Calculated properties

According to HSE, KAgZn₂F₆ (P4/mmm) (remark: doubtful) has a hole mass (harmonic mean over directions) of 1.177 m_e.

Measurements on TiGe2 (Fddd) find a volume of 15.97 Å³/atom (diffraction). According to GGA-PBEsol, C54 TiGe₂ (Fddd) has a volume of 15.5 Å³/atom.

According to SCAN, Mo₂N (I4₁/amd) ([110], [001] shear strain component = +2.4%) has a density of states within about 0.2 eV of the Fermi level of 0.654 states/eV per atom.

According to PET-OMat-S (machine-learned potential), Zr₄MnPdP₂ (Pm) has a formation energy of -0.87 eV/atom.

At the r²SCAN level, HfPd₈ (I4/mmm) (+3% [001] uniaxial strain) shows a mean transverse strain of -1.177 %.

At the r²SCAN level, Zr₂Ti₅C₃N₄ (R3m) (+2.4% (0001) biaxial strain) shows a volume of 11.0 Å³/atom.

According to HSE, TlYbF₃ (Pm3̄m) (in the unit cell of CsYbF₃) (remark: 4f levels left out) has a calculated smallest direct gap of 5.715 eV and a median energy of the optical transitions of 9.576 eV.

According to r2SCAN+D3(BJ), C₁₈H₈N₄O₂ (C2/m) (remark: doubtful) has a mean electron effective mass of 1.46 m_e.